DFT results

Task: estimate the SevenNet-0 (machine-learned potential) result for Sr4Hf4O11 (Pmm2).
Answer: mean atomic volume 14.6 Å^3/atom

Q: What does r2SCAN give for MgFe3C (Pm-3m) (remark: doubtful)?
A: The mean atomic volume is 11.8 Å^3/atom.

Q: What does r2SCAN give for Cr12Fe2Ru (I4/m)?
A: The mean atomic volume is 11.5 Å^3/atom.

Task: estimate the PBEsol result for W4Mo5 (I4/mmm).
Answer: mean atomic volume 15.5 Å^3/atom

Q: What does PBEsol give for TiW2NbO8 (Cmmm)?
A: The mean atomic volume is 11.0 Å^3/atom.

Q: What does PET-MAD-S 1.6 (machine-learned potential) give for Ru4Pt3 (I4/mmm)?
A: The mean atomic volume is 14.2 Å^3/atom.

Task: estimate the vdW-DF2 result for Fe14CoNi (I4/mmm).
Answer: mean atomic volume 12.3 Å^3/atom

Q: What does PBEsol give for Ba4Mg5La (P4/mmm)?
A: The mean atomic volume is 37.1 Å^3/atom.

Q: What does PBEsol give for K3RbCu2Au2Cl4Br8 (P-4m2)?
A: The mean atomic volume is 28.5 Å^3/atom.

Task: estimate the HSE06 result for CaLa2Ag6 (P6/mmm).
Answer: mean atomic volume 25.1 Å^3/atom

Task: estimate the PET-OMat-S (machine-learned potential) result for Hf5ZrFeSn2 (Amm2).
Answer: mean atomic volume 20.9 Å^3/atom

Q: What does r2SCAN+rVV10 give for Nb2CoIr5 (I4/mmm)?
A: The mean atomic volume is 14.3 Å^3/atom.

Q: What does PET-OMat-S (machine-learned potential) give for Mn6Co5Ge (Cmmm)?
A: The mean atomic volume is 12.2 Å^3/atom.

Q: What does PET-OMat-S (machine-learned potential) give for Fe2As2TeSe (P-1)?
A: The mean atomic volume is 17.1 Å^3/atom.

Q: What does MACE-MPA-0 (machine-learned potential) give for CsKV2N4 (I-4m2)?
A: The mean atomic volume is 18.1 Å^3/atom.

Q: What does PET-OMAD-S (machine-learned potential) give for ZrRu (Cmcm)?
A: The mean atomic volume is 17.1 Å^3/atom.
Experimentally, ZrRu (Pm-3m) has a volume of 17.21 Å³/atom (diffraction).